Simulation summary

BaCrS2(100) surface in P4/nmm (t_film = 4.5 Å) was studied in PBEsol+DMFT, where its maximum dynamically screened moment of a d shell in the paramagnetic state equals 3.841 Bohr magnetons and its largest unscreened (instantaneous) d-shell local moment equals 3.988 Bohr magnetons.

A (100) film of Ti2RuSi2 (about 9 Å thick (on the ordered crystal's own axes)) was studied in HSE06, where its vacuum work function equals 4.39 eV.

Within r2SCAN, a Mn-on-Ag substitution (Mn(Ag)) (site 2 of 4) in Ag4Ge2HgS7 in Cc (sublattice concentration 1/8) is found to have an a of 18.05 Å, a b of 6.794 Å, a lattice parameter c of 10.41 Å, a ⟨d_NN⟩ (dopant site, 4-fold coordination) of 2.402 Å and a change in average atomic volume of 0.409 %.

Within HSE06, As2O8SiSr in C2/m is found to have a calculated band-gap energy of 5.55 eV.

A neutral Sb-on-Bi antisite defect (Sb(Bi)) in BiCa2K2Sb in P4mm (relative to the pure elements, supercell of 24 atoms) was studied in LDA (remark: doubtful: it includes the strain energy of another functional's geometry), where its energy of formation equals -0.19 eV.

A neutral Mg-on-Al antisite defect (Mg(Al)) in Al4CaMg in F-43m (relative to the pure elements, supercell of 48 atoms) was studied in LDA (remark: doubtful: it includes the strain energy of another functional's geometry), where its energy of formation equals 0.15 eV.

AuZn5(10-10) surface in P-62m (t_film = 12.4 Å) was studied in PBEsol, where its DOS within ~0.2 eV of E_F equals 0.244 states/eV per atom.

Within r2SCAN, WV2O6 in P42/mnm is found to have a DOS within ~0.4 eV of E_F of 0.369 states/eV per atom, a spin polarisation in the vicinity of the Fermi level of 99.22 % and a maximum local spin moment of 1.566 Bohr magnetons. When it is measured, the ordered moment is 0.9 μB (for V, neutron powder diffraction).

Ga3RhSc2(10-10) surface in P63/mmc (t_film = 13.6 Å) was studied in HSE06, where its calculated band-gap energy equals 0.00 eV.

Within PBEsol, a Sn-on-In substitution (Sn(In)) in InMgSr3 in C2/c (sublattice concentration 1/6) is found to have an a of 5.759 Å, a b of 22.13 Å, a lattice parameter c of 5.756 Å, a ⟨d_NN⟩ (dopant site, 8-fold coordination) of 3.479 Å and a change in average atomic volume of -0.275 %.

A neutral vacant Al site (Vac(Al)) in Al2InTi9 in P4/mmm (24-atom supercell) was studied in r2SCAN, where its average outward displacement of the defect's nearest neighbors equals 0.005 Å and its largest displacement of a host atom equals 0.036 Å.

A S-on-N substitution (S(N)) in GaHf4InN2 in P-6m2 (sublattice concentration 1/8) was studied in HSE06, where its DOS within ~0.4 eV of E_F equals 0.281 states/eV per atom.